Simulation summary

1. BiMnO(BO₃) [Pnma]: r²SCAN+U formation energy per atom -2.0 eV/atom
2. Mn₂ZnAs₂ [P4̄m2]: r²SCAN+rVV10 atomic volume 20 A^3/atom; vs experimental value: Mn2ZnAs2 (P-3m1): volume = 19.13 Å³/atom (diffraction)
3. barium calcium carbonate [P6̄c2]: DFT (r2SCAN) formation energy per atom -2.4 eV/atom
4. LuOsIrB₂ [Fdd2]: DFT (r2SCAN) G-modulus 48 GPa, Young's modulus (Y) 133 GPa